First-principles data

NbMn2Al (110) surface in Fm-3m, cubic, 4.2 Å slab; PBE; net magnetic moment 0.86 μB/atom
WMoTe4 in Cm, sheet, 1 layer; PBE+D3(BJ); ionization energy 4.74 eV
HfNbAlC (11-20) surface in P-3m1, trigonal, 4.8 Å slab; PBE; density of states within about 0.2 eV of the Fermi level 0.667 states/eV per atom
WMoS3Te in Pm, monoclinic; rev-vdW-DF2; bulk modulus 50 GPa
wurtzite AlP (10-10) surface in P63mc, hexagonal, 10.0 Å slab; HSE06@PBE; electron affinity 3.61 eV
Mg6SeTe5 in Cm; PBEsol; formation energy -0.88 eV/atom
CrH2 in Fm-3m, cubic, Hf on the Cr site (Hf_Cr), 1-in-8 replacement; PBE (remark: not the ground state); substitution energy -1.57 eV
Cu2O (111) surface in Pn-3m, cubic, 4.9 Å slab; PBE+D3; ionization energy 5.27 eV; vs measured: ionisation energy = 5.54 eV (cuprite, simple cubic, (111) face, 300 K, photoemission with 6 eV laser light)
SrMg2FeH8 in P-3m1, trigonal; MACE-MPA-0 (machine-learned potential); formation energy -0.44 eV/atom
WMoO6 in P4cc, tetragonal, Ta on the Mo site (Ta_Mo), 1-in-4 replacement; PBE+U (remark: doubtful); net spin moment of the cell 0.002 μB; largest spin moment on one atom 0.000 μB
In5BN6 in Cm, monoclinic, neutral N self-interstitial (N_i), supercell size: 36 atoms; PBE; net spin moment of the cell 0.926 μB; largest spin moment on one atom 0.252 μB
BaSrCl4 (101) surface in P4/mmm, tetragonal, 12.3 Å slab; PBEsol; mean distance to the nearest neighbour 3.023 Å; distance between the film's outermost nuclei 10.38 Å; shortest distance between two atoms 2.979 Å
Ta5NbHgSn in Pmm2, orthorhombic; SevenNet-l3i5 (machine-learned potential); formation energy 0.05 eV/atom
MnRh, (110) film, about 8 Å thick, with Fe for the outermost Mn; PBEsol; net magnetic moment 1.94 μB/atom
Na4MnFeCl8 in P2/m, monoclinic; HSE06; calculated gap between filled and empty levels 4.048 eV; largest spin moment on one atom 4.571 μB
Cd2Hg3Se2Te3 in Cm, monoclinic; PBE+D4 (remark: doubtful: it includes the strain energy of another functional's geometry); formation energy -0.24 eV/atom
MgSiO3 in C2/m, monoclinic; MACE-MPA-0 (machine-learned potential); volume 9.4 Å³/atom; vs measured: MgSiO3 (Pbca): volume = 10.42 Å³/atom (diffraction)
portlandite CaH2O2, 2D slab, 1-layer-thick film; revPBE+D3(BJ); calculated smallest direct gap 3.717 eV
Ga2AlAs3 in Imm2, (010) surface, 6.0 Å film; HSE06@PBE; ionization energy 5.59 eV
InGaN2 in Cm, monoclinic; HSE06; calculated band gap 1.74 eV; vs measured: In0.5Ga0.5N (alloy, wurtzite, P63mc): band gap = 1.75 eV (film, 295 K, optical absorption)
TlMgCl3 in P63/mmc, hexagonal; PBEsol; calculated band gap 4.20 eV
GaAsP2Se6 in R3, rhombohedral, 2D slab, layer count 4; HSE06@PBE; calculated band gap 1.16 eV
rock-salt MgO, Bi on the Mg site (Bi_Mg), with 12.5% bismuth; PBEsol; calculated widest gap near the Fermi level 2.796 eV; calculated gap between filled and empty levels 0.000 eV; vs measured: undoped MgO (Fm-3m): band gap = 7.8 eV (direct)
Fe2PtNi (110) surface in Pmmm, orthorhombic, 6.3 Å slab; optB88-vdW; calculated band gap 0.00 eV